Simulation summary

We ran DFT-HSE06 on ordered Ga₀.₄Al₀.₆P₀.₈As₀.₂ (Imm2, #44) and found that its calculated band gap Eg is 2.19 eV.

We ran HSE12s on MgYFe4 (F-43m) (remark: doubtful) and found that its atomic volume is 18.4 Å³ per atom.

When ordered ScP₀.₈As₀.₂ (Immm, #71) is calculated with DFT-HSE06, the calculated band gap Eg is 0.00 eV.

We ran rVV10 on CuAgBr₂Cl₂ (C2, #5) (remark: not the ground state) and found that its magnetization M is 0.06 μB per atom.

When Ca2ScNbO6 (Fm-3m) is calculated with AK13, the electron band mass is 0.73 m₀.

We ran evGW@r2SCAN on ordered W₀.₂₅Mo₀.₇₅Te₂ (Imm2, #44) (-1.5% (010) biaxial strain) and found that its calculated band gap Eg is 1.05 eV.

We ran MEAM (force field) on L12 PdCu₃ (Pm3̄m, #221) (under an applied pressure of 1.5 GPa) (remark: without LO-TO splitting) and found that its highest Γ-point phonon frequency is 217 1/cm.

When the Ni-In-Sn compound Ni₆InSn (P6̄m2, #187) is calculated with DFT-HSE06, the calculated band gap Eg is 0.00 eV.

We ran DSH on ordered Na₃GaAs₁.₅P₀.₅ (Cm, #8) and found that its calculated lowest direct bandgap is 1.848 eV.

We ran MACE-MPA-0 (machine-learned potential) on MgHgSn2As4 (I-4) and found that its atomic volume is 29.1 Å³ per atom.

When ordered Cd₀.₇₅Zn₀.₂₅Se₀.₂₅Te₀.₇₅ (Pmm2, #25) is calculated with DFT-PBEsol, the direction-averaged hole mass mh (harmonic mean) is 0.148 m₀, the Voigt–Reuss–Hill shear modulus is 16.41 GPa, the Young's modulus (Voigt–Reuss–Hill average) is 43.99 GPa, the ν (Hill average) is 0.340 and the polycrystalline longitudinal sound velocity is 3.421 km/s.

Experiment gives GaP0.8As0.2 (alloy, F-43m) a band gap of 2.2 eV (300 K). When ordered GaP₀.₈As₀.₂ (I4̄m2, #119) is calculated with r2SCAN+SOC, the calculated band gap Eg is 1.69 eV.

When TiAuGa (F-43m) is calculated with DFT-PBEsol, the ν (Hill average) is 0.335, the polycrystalline longitudinal sound velocity is 4.567 km/s, the transverse sound velocity vt of the polycrystalline aggregate is 2.274 km/s and the Debye temperature from elastic constants is 289.0 K.

We ran PET-OMat-S (machine-learned potential) on the tin hafnium oxide Sn₃HfO₈ (Immm, #71) and found that its mean phonon thermal conductivity κph at a temperature of 300 K is 21.36 W/m·K and its average κL at room temperature (isotopically pure) is 21.98 W/m·K.

We ran GAM on Li₂TlPO₄ (I4̄2m, #121) and found that its C33 is 80.34 GPa, its C44 is 10.17 GPa and its ν (Hill average) is 0.381.

We ran DFT-PBEsol on the Ti-Rh compound Ti₃Rh (Cmcm, #63) and found that its formation energy is -0.45 eV atom⁻¹.

When In₂Al₄P₃As₃ (P3m1, #156) is calculated with PBE0, the calculated lowest direct bandgap is 2.422 eV.

When Ca₂H₂BrI (P4mm, #99) (in the unit cell of Sr₂H₂BrI) is calculated with PBEsol+D3(BJ), the calculated lowest direct bandgap is 3.438 eV.

We ran optB88-vdW on V4In3 (P6/mmm) (remark: not the ground state; doubtful) and found that its N(E) within ~0.2 eV of EF is 1.171 states/eV per atom.

We ran DFT-HSE06 on ordered ZnS₀.₂₅Se₀.₂₅Te₀.₅ (Cm, #8) (+3% uniaxial strain parallel to [010]) and found that its calculated band gap Eg is 1.24 eV.

When the aluminum sulfide Al₂S₃ (P3m1, #156) is calculated with PET-MAD-S 1.6+D3(BJ) (machine-learned potential), the atomic volume is 19.5 Å³ per atom.

We ran HISS+SOC on Ca₄PAsI₂ (P2/m, #10) (remark: doubtful) and found that its electron band mass is 0.42 m₀.

We ran DFT-HSE06 on ordered Mg₀.₅Zn₀.₅PbTe₂ (R3m, #160) (in the unit cell of MgHg₂ZnTe₄) and found that its calculated band gap Eg is 0.88 eV.

When Li2ReCl6 (R-3) is calculated with PBEsol+SOC, the calculated band gap Eg is 0.75 eV.